Hg2SnSe2Te (space group Imm2) by DFT (PBEsol) => ρ_calc 8.815 g/cm3, mean NN distance 2.856 Å, unit cell dimension a 4.159 Å, length of lattice vector b 5.824 Å, lattice parameter c 12.53 Å, average of the 6 shortest interatomic distances from the Hg site 2.935 Å
MgAgAs-type LuAuSn by DFT (PBE) => ρ_calc 11.10 g/cm3, mean NN distance 2.878 Å, unit cell dimension a 6.646 Å, average of the 4 shortest interatomic distances from the Lu site 2.878 Å [experiment: a = 6.565 Å (X-ray diffraction)]
CaMgCuS3 (space group P-62m, hexagonal) by DFT (PBE) => ρ_calc 2.948 g/cm3, mean NN distance 2.398 Å, unit cell dimension a 6.324 Å, lattice parameter c 7.288 Å
Sn3SSe2 (space group P-3m1) by DFT (PBEsol) => ρ_calc 6.703 g/cm3, mean NN distance 2.910 Å, unit cell dimension a 5.111 Å, lattice parameter c 5.981 Å, mean radius of the first coordination shell around the tin site 3.239 Å
Sr2CaHf3O9 (space group P4/mmm, tetragonal) by r2SCAN meta-GGA => ρ_calc 7.154 g/cm3, mean NN distance 2.218 Å, unit cell dimension a 4.106 Å, lattice parameter c 12.32 Å, average of the 6 shortest interatomic distances from the Hf site 2.053 Å
ordered Mg0.5Zn0.5O (space group P3m1, trigonal) by DFT (PBEsol) => ρ_calc 5.292 g/cm3, mean NN distance 2.112 Å, unit cell dimension a 3.004 Å, lattice parameter c 14.66 Å
MgIn (space group Pm-3m, cubic) by DFT (PBEsol) => ρ_calc 5.089 g/cm3, mean NN distance 3.089 Å, unit cell dimension a 3.567 Å, average of the 8 shortest interatomic distances from the In site 3.089 Å
silver nitrate (AgNO3) (space group R-3c, rhombohedral) by DFT (PBEsol) => ρ_calc 4.439 g/cm3, mean NN distance 1.496 Å, unit cell dimension a 5.091 Å, lattice parameter c 16.99 Å, average of the 6 shortest interatomic distances from the Ag site 2.407 Å [experiment: a = 5.174, c = 17.018 Å (calcite type (NaNO3 structure), hexagonal cell, 483 K); AgNO3 (Pbca): density = 4.352 g/cm³ (given as specific gravity)]
Ge2Pb5C5 (space group P3m1, trigonal), at 1 GPa by r2SCAN meta-GGA => ρ_calc 9.039 g/cm3, mean NN distance 2.155 Å, mean radius of the first coordination shell around the lead site 2.332 Å
NaCl-type potassium iodide, -1.5% uniaxial strain along [110] by DFT (PBEsol) => ρ_calc 3.210 g/cm3, mean NN distance 3.498 Å, shortest K nearest-neighbour distance 3.498 Å, longest K–X distance (X = first-shell neighbor) 3.509 Å, average transverse strain 0.516 % [experiment: unstrained KI (B1, Fm-3m): density = 3.13 g/cm³]
Ta2W2SSe7 (space group P3m1, trigonal) by PBE+D3(BJ) => ρ_calc 8.982 g/cm3, mean NN distance 2.543 Å, unit cell dimension a 3.334 Å, lattice parameter c 25.24 Å, average of the 6 shortest interatomic distances from the Ta site 2.576 Å
VCr2N3 (space group R32) by DFT (PBE) => ρ_calc 6.610 g/cm3, mean NN distance 2.030 Å, unit cell dimension a 4.680 Å, lattice parameter c 7.824 Å, average of the 6 shortest interatomic distances from the Cr site 2.033 Å